Computed values

MgTe, (10-10) surface slab, around 7 Å in thickness
functional: HSE06
calculated VBM–CBM gap: 2.2 eV

tetragonal PdHf2 (I4/mmm), (1 1 0) face, 4.6 Å thick
functional: r2SCAN
calculated VBM–CBM gap: 0.0 eV

TiMo, (001) film, about 10 Å thick ({211} on the underlying cubic axes), with Nb for the outermost Ti
functional: PBE
calculated VBM–CBM gap: 0.0 eV

tetragonal Zr2Au (I4/mmm), (0 0 1) face, 17.1 Å thick
functional: PBE
calculated VBM–CBM gap: 0.0 eV

orthorhombic NiPtGeSi (Pmn2_1)
functional: revTPSS
calculated VBM–CBM gap: 0.0 eV

monoclinic Al5Cu3Ru2 (C2/m), (1 1 0) face, 4.0 Å thick
functional: PBEsol
calculated VBM–CBM gap: 0.0 eV

α-SnSe (Pnma)
functional: HSE06@PBE
calculated VBM–CBM gap: 1.1 eV
measured: band gap 0.9 eV (orthorhombic GeS type)

TiSiN2O (Cc)
functional: HSE06
calculated VBM–CBM gap: 3.8 eV

Na3AsS2Se2 (P21)
functional: PBEsol
calculated VBM–CBM gap: 0.7 eV

trigonal Al3GaIn2P6 (P31m)
functional: LDA (VWN)
calculated VBM–CBM gap: 1.4 eV

trigonal MgSiN2 (P3m1)
functional: PBE0@PBE
calculated VBM–CBM gap: 3.6 eV
measured: MgSiN2 (Pna21): band gap 5.6 eV (X-ray emission and absorption)

trigonal Cu2AgCo (P3m1)
functional: r2SCAN
calculated VBM–CBM gap: 0.0 eV

rock-salt SrTe (Fm-3m), (1 1 0) face, 9.5 Å thick
functional: WC
calculated VBM–CBM gap: 2.1 eV
measured: bulk SrTe (Fm-3m): smallest direct gap 3.6 eV (optical spectroscopy)

Ta2TiVSe8 (C2/m)
functional: PBEsol
calculated VBM–CBM gap: 0.0 eV

trigonal AlScN2 (P3m1), (11-20) face, 6.7 Å thick
functional: LDA
calculated VBM–CBM gap: 2.3 eV

orthorhombic Pb2SnSiGe4 (Amm2)
functional: r2SCAN
calculated VBM–CBM gap: 0.0 eV